DFT results

Within optB88-vdW, orthorhombic SiSSe (Ima2, #46) is found to have an enthalpy of formation of -0.56 eV/atom.
monoclinic K₄Sn₄As₂SbP (Cm, #8) was studied in LAK (remark: doubtful: it includes the strain energy of another functional's geometry), where its enthalpy of formation equals -0.42 eV/atom.
MnFe5CoNi (Immm) was studied in PBEsol, where its enthalpy of formation equals 0.07 eV/atom.
Within SCAN, tetragonal VAu (P4/mmm, #123) (remark: doubtful: it includes the strain energy of another functional's geometry) is found to have an enthalpy of formation of -0.24 eV/atom.
monoclinic In₃Al₂NSb₄ (C2, #5) was studied in PBEsol, where its enthalpy of formation equals -0.12 eV/atom.
Within PET-OMat-S (machine-learned potential), orthorhombic TiBi₂ (Pnma, #62) is found to have an enthalpy of formation of -0.02 eV/atom.
orthorhombic Pd₅Ge (Cmme, #67) was studied in WC (remark: doubtful: it includes the strain energy of another functional's geometry), where its enthalpy of formation equals -0.27 eV/atom.
trigonal BaMgAg₂P₂O₈ (P3̄, #147) was studied in WC (remark: doubtful: it includes the strain energy of another functional's geometry), where its enthalpy of formation equals -2.11 eV/atom.
Within r2SCAN, orthorhombic Ti₆InSn (Pmm2, #25) is found to have an enthalpy of formation of -0.26 eV/atom.
Within r2SCAN, LaPtAuAl2 (P4/nmm) is found to have an enthalpy of formation of -1.04 eV/atom.
Within MACE-MPA-0 (machine-learned potential), orthorhombic LuNi₂Al₅ (Immm, #71) is found to have an enthalpy of formation of -0.54 eV/atom.
monoclinic Ag₂CaBr₄ (C2/m, #12) was studied in LAK (remark: doubtful: it includes the strain energy of another functional's geometry), where its enthalpy of formation equals -1.44 eV/atom.
tetragonal YFeB (P4/nmm, #129) was studied in PBEsol, where its enthalpy of formation equals -0.42 eV/atom.
Within PBEsol, Y2Pt4ZnAl3 (P-4m2) is found to have an enthalpy of formation of -1.03 eV/atom.
Within mBEEF, tetragonal Ge₃SnSe₂Te₂ (P4/mmm, #123) (remark: doubtful: it includes the strain energy of another functional's geometry) is found to have an enthalpy of formation of -0.02 eV/atom.
Within SCAN+rVV10, SrCdSSe (R3m) is found to have an enthalpy of formation of -1.50 eV/atom.
HgZnTe2 (P63mc) was studied in PET-OMAD-S (machine-learned potential), where its enthalpy of formation equals -0.25 eV/atom.
Within r2SCAN, rhombohedral BiCuO₂ (R3̄m, #166) is found to have an enthalpy of formation of -0.88 eV/atom.
Within r2SCAN, CuZrN2 (P3m1) is found to have an enthalpy of formation of -0.69 eV/atom.
Within r2SCAN, orthorhombic Sr₃GeH₂ (Cmcm, #63) is found to have an enthalpy of formation of -0.61 eV/atom.
tetragonal Fe₃Co₄Si (P4/mmm, #123) was studied in TM (remark: doubtful: it includes the strain energy of another functional's geometry), where its enthalpy of formation equals -0.29 eV/atom.
hexagonal SiO₂ (P6₂22, #180) was studied in r2SCAN, where its enthalpy of formation equals -3.05 eV/atom. Experiment gives SiO2 (P3221) a formation enthalpy of -910.6 kJ/mol (298.15 K, CODATA key value).
Within r2SCAN, hexagonal Li₅Si (P6̄2m, #189) is found to have an enthalpy of formation of -0.17 eV/atom.
Within r2SCAN, tetragonal TiVGe (I4/mmm, #139) is found to have an enthalpy of formation of -0.64 eV/atom.